According to PET-OMat-S (machine-learned potential), Sc2HfZrRh12 [I4/mmm] has a volume of 15.2 Å³/atom.
At the DFT-r2SCAN level, IrCuB [Fdd2] shows a volume of 11.7 Å³/atom. In experiments on IrCuB (Fdd2), the volume is 11.74 Å³/atom (diffraction).
At the DFT-r2SCAN level, AgCu [Cmmm] shows a volume of 14.4 Å³/atom.
According to DFT-r2SCAN, Ba₃In₂Bi₄ [C2/m] has a volume of 39.1 Å³/atom.